crystal	space group	system	method	result	observed
GaSe	-	free-standing 2D crystal, +1% uniaxial strain along the shortest lattice vector	DFT (PBEsol)	electron effective mass 0.15 mₑ	-
trigonal Se	P3221	-0.8% biaxial strain in the (0001) plane	optB88-vdW	cell volume per atom 26 Å^3/atom	unstrained Se (P3121): volume 26.10 Å³/atom (diffraction)
ordered NbMoS0.5Se3.5	P3m1	+1% (0001) biaxial strain	PBE+D3(BJ)	lattice parameter a 3.369 Å; lattice parameter c 24.95 Å; mass density 6.518 g cm⁻³; mean NN distance 2.546 Å; minimum first-shell distance around Mo 2.545 Å; longest Mo bond length in the first coordination shell 2.546 Å	-
ordered EuSe0.5Te0.5	R-3m	-	SevenNet-l3i5 (machine-learned potential)	ΔE_f -1.8 eV atom⁻¹	-